{"compound": "Ba₂SnH₆", "space_group": "R3̄m", "method": "r2SCAN meta-GGA", "average volume per atom [Å^3/atom]": 17.1}
{"compound": "Y₃C₂", "space_group": "P3̄m1", "method": "r2SCAN+rVV10", "average volume per atom [Å^3/atom]": 21.0}
{"compound": "BaRhIrAs₂", "space_group": "I4̄m2", "method": "r2SCAN meta-GGA", "average volume per atom [Å^3/atom]": 21.4}
{"compound": "K₅Ti₃O₆F₅", "space_group": "P2₁", "method": "r2SCAN+rVV10", "average volume per atom [Å^3/atom]": 13.9}
{"compound": "SbBr₃", "space_group": "Pnma", "method": "r2SCAN+D3", "average volume per atom [Å^3/atom]": 34.0, "lab value": "volume = 34.31 Å³/atom (diffraction)"}
{"compound": "Ag₂TeBr₆", "space_group": "R3̄", "method": "r2SCAN+rVV10", "average volume per atom [Å^3/atom]": 29.0}
{"compound": "Sb₂O₃", "space_group": "P4₂/nmc", "method": "r2SCAN+rVV10", "average volume per atom [Å^3/atom]": 15.8, "lab value": "Sb2O3 (Fd-3m): volume = 17.34 Å³/atom (diffraction)"}
{"compound": "CuSiAsS", "space_group": "R3m", "method": "r2SCAN meta-GGA", "average volume per atom [Å^3/atom]": 19.0}
{"compound": "NbSCl", "space_group": "R3m", "method": "PBE+D3", "average volume per atom [Å^3/atom]": 18.8}
{"compound": "Ni₃ZnGa₂", "space_group": "P6/mmm", "method": "r2SCAN meta-GGA", "average volume per atom [Å^3/atom]": 13.9}
{"compound": "SrPd₉Sb₂P₃", "space_group": "P4mm", "method": "r2SCAN meta-GGA", "average volume per atom [Å^3/atom]": 17.1}
{"compound": "ordered Mg₀.₅Cd₀.₅S₂C₂N₂", "space_group": "P2₁", "method": "r2SCAN meta-GGA", "average volume per atom [Å^3/atom]": 29.1}